Calculated properties

Crystal	Space group	System	Method	Remark	Result	experimental value
cristobalite-type germanium dioxide	P41212	-	DFT (PBEsol)	-	elastic constant C33 40.66 GPa; elastic constant C44 43.16 GPa; longitudinal acoustic velocity (polycrystalline average) 3.567 km/s; transverse wave speed cT in a polycrystalline solid 2.454 km/s; Debye temperature (elastic) 323.4 K	GeO2 (amorphous): transverse speed of sound = 2.21 km/s (290 K); GeO2 (rutile, P42/mnm): longitudinal speed of sound = 8.56 km/s (298 K); GeO2 (tetragonal, P42/mnm): Debye temperature = 870 K
trigonal Hf2Sn3Te10	P-3m1	+2% isotropic strain within the (0001) plane	DFT (LDA)	-	electronic density of states near the Fermi level (within about 0.4 eV) 0.430 states/eV per atom	-
orthorhombic Ta6W5Al	Immm	-	hybrid DFT (HSE06)	-	electronic density of states near the Fermi level (within about 0.4 eV) 0.575 states/eV per atom	-
rhombohedral B2AsBi	R3m	-	rMGGAC	-	calculated Eg^dir 0.709 eV	-
cubic YCoZn4	F-43m	at a pressure of 2.5 GPa	optPBE-vdW	doubtful: the gap is so narrow that the bands may be inverted	directionally averaged hole effective mass (harmonic mean) 0.159 mₑ	-
Ca3SiO	Pnma	at 1.5 GPa	DFT (PBEsol)	-	atomic volume 19.9 Å³ per atom	Ca3SiO (Pnma) at ambient pressure: volume = 20.98 Å³/atom (diffraction)
AlB2-type TiB2	P6/mmm	+1.12% shear strain between [1-100] and [11-20]	hybrid DFT (HSE06)	-	electronic density of states near the Fermi level (within about 0.2 eV) 0.099 states/eV per atom; E_strain 1.051 meV atom⁻¹; shear stress τ 3.600 GPa	-
InSbS2	C2/m	-	DFT (PBEsol)	-	ΔHf -0.38 eV atom⁻¹	-
monoclinic C7H9N	C2/c	at a pressure of 1.5 GPa	HSE06+D3	-	calculated band gap 4.63 eV	-
trigonal Sc3Sb2Te	P-3m1	at the lattice parameters of Y3Sb2Te	DFT (PBEsol)	-	electronic density of states near the Fermi level (within about 0.2 eV) 0.451 states/eV per atom; shear modulus (VRH average) 26.49 GPa; E_Hill 63.18 GPa; elastic constant C11 69.30 GPa; elastic constant C12 16.74 GPa; elastic constant C13 17.58 GPa	-
B1 cadmium sulfide	-	-4.5% isotropic strain within the (110) plane	DFT (PBEsol)	-	E_strain 37.33 meV atom⁻¹; average in-plane normal stress (+ tensile, − compressive) -6.891 GPa	-
tetragonal Sr5Pd	P4/mmm	-	SevenNet-0 (machine-learned potential)	-	minimum optical phonon frequency ω_min at the Γ point (imaginary modes negative) 24.04 cm^-1	-